With MACE-MPA-0 (machine-learned potential), we obtain for Y3InO [P63/mmc] an elastic constant C44 of 34.53 GPa and a Poisson's ratio (Hill average) of 0.233.

Calculations on RuCrNb$_2$N$_2$ [P4mm] with MACE-MPA-0 (machine-learned potential) yield an elastic constant C44 of 59.33 GPa, a Poisson's ratio (Hill average) of 0.340, a longitudinal speed of sound in a polycrystal of 6.382 km/s, a transverse speed of sound in a polycrystal of 3.146 km/s and an elastic Debye temperature of 463.4 K.

With r2SCAN, we obtain for La3CrO [Pm-3m] an elastic constant C44 of 21.32 GPa, a largest spin moment on one atom of 4.049 μB, a Poisson's ratio (Hill average) of 0.330, a longitudinal speed of sound in a polycrystal of 3.838 km/s, a transverse speed of sound in a polycrystal of 1.935 km/s and an elastic Debye temperature of 218.0 K.

With MACE-MPA-0 (machine-learned potential), we obtain for Ni$_2$PtSc$_3$ [P4/mmm] an elastic constant C44 of 44.11 GPa, a Poisson's ratio (Hill average) of 0.331, a longitudinal speed of sound in a polycrystal of 4.833 km/s, a transverse speed of sound in a polycrystal of 2.431 km/s and an elastic Debye temperature of 318.0 K.

Calculations on ordered Mg$_{0.75}$Zn$_{0.25}$Se [I$\bar{4}$2m] with PET-OMat-S (machine-learned potential) yield an elastic constant C44 of 25.23 GPa, a highest zone-centre vibration of the computed cell of 296.3 cm⁻¹, a Poisson's ratio (Hill average) of 0.327, a longitudinal speed of sound in a polycrystal of 4.455 km/s, a transverse speed of sound in a polycrystal of 2.261 km/s and an elastic Debye temperature of 254.2 K.

With r2SCAN, we obtain for strontium titanate (SrTiO$_3$) [R3m] an elastic constant C44 of 54.11 GPa, a Poisson's ratio (Hill average) of 0.289, a longitudinal speed of sound in a polycrystal of 7.061 km/s, a transverse speed of sound in a polycrystal of 3.847 km/s and an elastic Debye temperature of 558.5 K. In experiments on SrTiO3 (Pm-3m), the Poisson's ratio is 0.23 and the Debye temperature is 515 K (from heat capacity below 9 K, on a single crystal). In experiments on SrTiO3 (perovskite, Pm-3m), the longitudinal speed of sound is 8.03 km/s (isotropic aggregate) and the transverse speed of sound is 4.77 km/s (isotropic aggregate value).

Calculations on AlCo$_2$Ge$_2$ [P$\bar{3}$m1] with PET-OMat-S (machine-learned potential) yield an elastic constant C44 of 56.58 GPa, a Poisson's ratio (Hill average) of 0.298, a longitudinal speed of sound in a polycrystal of 5.697 km/s, a transverse speed of sound in a polycrystal of 3.058 km/s and an elastic Debye temperature of 424.9 K.

With PET-OMat-S (machine-learned potential), we obtain for RuCoCu2 [P4/mmm] an elastic constant C44 of 96.22 GPa, a Poisson's ratio (Hill average) of 0.352, a longitudinal speed of sound in a polycrystal of 5.205 km/s, a transverse speed of sound in a polycrystal of 2.488 km/s and an elastic Debye temperature of 360.9 K.

Calculations on TiV3 [P4/nmm] with SevenNet-l3i5 (machine-learned potential) yield an elastic constant C44 of 16.01 GPa and a Poisson's ratio (Hill average) of 0.422.

With HSE06, we obtain for MnAg$_2$SiS$_4$ [I$\bar{4}$2m] an elastic constant C44 of 23.61 GPa, a largest spin moment on one atom of 4.509 μB, a Poisson's ratio (Hill average) of 0.357, a longitudinal speed of sound in a polycrystal of 4.608 km/s, a transverse speed of sound in a polycrystal of 2.175 km/s and an elastic Debye temperature of 260.9 K.

With SevenNet-l3i5 (machine-learned potential), we obtain for La$_2$SrS$_2$F$_4$ [I4/mmm] an elastic constant C44 of 42.36 GPa, a Poisson's ratio (Hill average) of 0.290, a longitudinal speed of sound in a polycrystal of 5.269 km/s, a transverse speed of sound in a polycrystal of 2.866 km/s and an elastic Debye temperature of 361.2 K.

With PET-MAD-S 1.6 (machine-learned potential), we obtain for ScTe$_4$ [P4/mcc] an elastic constant C44 of 8.94 GPa, a Poisson's ratio (Hill average) of 0.281, a longitudinal speed of sound in a polycrystal of 2.845 km/s, a transverse speed of sound in a polycrystal of 1.571 km/s and an elastic Debye temperature of 164.2 K.

Calculations on InCo$_4$O$_8$ [F$\bar{4}$3m] with PBEsol yield an elastic constant C44 of 67.54 GPa, a largest spin moment on one atom of 0.200 μB, a Poisson's ratio (Hill average) of 0.366, a longitudinal speed of sound in a polycrystal of 6.192 km/s, a transverse speed of sound in a polycrystal of 2.846 km/s and an elastic Debye temperature of 437.7 K.

With MACE-MPA-0 (machine-learned potential), we obtain for NiScLaP$_2$ [P6$_3$mc] an elastic constant C44 of 66.64 GPa, a Poisson's ratio (Hill average) of 0.264, a longitudinal speed of sound in a polycrystal of 5.900 km/s, a transverse speed of sound in a polycrystal of 3.339 km/s and an elastic Debye temperature of 414.5 K.

With PET-MAD-S 1.6 (machine-learned potential), we obtain for PdRuLaSi$_2$ [I$\bar{4}$m2] an elastic constant C44 of 75.30 GPa, a Poisson's ratio (Hill average) of 0.257, a longitudinal speed of sound in a polycrystal of 4.968 km/s, a transverse speed of sound in a polycrystal of 2.843 km/s and an elastic Debye temperature of 359.5 K.

With HSE06, we obtain for AuRb$_5$O$_2$Te [P4/mmm] an elastic constant C44 of 6.95 GPa, a Poisson's ratio (Hill average) of 0.301, a longitudinal speed of sound in a polycrystal of 2.841 km/s, a transverse speed of sound in a polycrystal of 1.516 km/s and an elastic Debye temperature of 155.2 K.

Calculations on VTiZrN$_3$ [P3m1] with PET-OMAD-S (machine-learned potential) yield an elastic constant C44 of 184.5 GPa and a Poisson's ratio (Hill average) of 0.287.

Calculations on ordered W$_{1.5}$Mo$_{0.5}$Cr [P4/mmm] with PET-OMat-S (machine-learned potential) yield an elastic constant C44 of 105.5 GPa, a Poisson's ratio (Hill average) of 0.303, a longitudinal speed of sound in a polycrystal of 5.492 km/s, a transverse speed of sound in a polycrystal of 2.921 km/s and an elastic Debye temperature of 397.5 K.

With SevenNet-0 (machine-learned potential), we obtain for ZnGeWO$_6$ [P$\bar{3}$1c] an elastic constant C44 of 94.58 GPa, a highest zone-centre vibration of the computed cell of 822.1 cm⁻¹, a Poisson's ratio (Hill average) of 0.322, a longitudinal speed of sound in a polycrystal of 6.263 km/s, a transverse speed of sound in a polycrystal of 3.210 km/s and an elastic Debye temperature of 488.0 K.

With PBEsol, we obtain for Y$_4$CSn$_2$ [I4/mmm] an elastic constant C44 of 26.97 GPa, a Poisson's ratio (Hill average) of 0.249, a longitudinal speed of sound in a polycrystal of 4.814 km/s, a transverse speed of sound in a polycrystal of 2.784 km/s and an elastic Debye temperature of 313.6 K.

With PET-OMat-S (machine-learned potential), we obtain for InMg$_2$SrGe [I4mm] an elastic constant C44 of 30.63 GPa, a Poisson's ratio (Hill average) of 0.223, a longitudinal speed of sound in a polycrystal of 4.220 km/s, a transverse speed of sound in a polycrystal of 2.519 km/s and an elastic Debye temperature of 279.8 K.

Calculations on Pb$_2$Bi$_3$LaSn$_2$O$_{12}$ [R3] with MACE-MPA-0+D3(BJ) (machine-learned potential) yield an elastic constant C44 of 26.79 GPa, a highest zone-centre vibration of the computed cell of 575.5 cm⁻¹, a Poisson's ratio (Hill average) of 0.317, a longitudinal speed of sound in a polycrystal of 3.487 km/s, a transverse speed of sound in a polycrystal of 1.805 km/s and an elastic Debye temperature of 238.2 K.

With PET-OMat-S (machine-learned potential), we obtain for Mg$_5$Sr [P6/mmm] an elastic constant C44 of 18.35 GPa and a Poisson's ratio (Hill average) of 0.245.

With PET-OMat-S (machine-learned potential), we obtain for Mg2Sc2Ag3 [R-3m] an elastic constant C44 of 16.80 GPa, a Poisson's ratio (Hill average) of 0.345, a longitudinal speed of sound in a polycrystal of 4.019 km/s, a transverse speed of sound in a polycrystal of 1.954 km/s and an elastic Debye temperature of 236.6 K.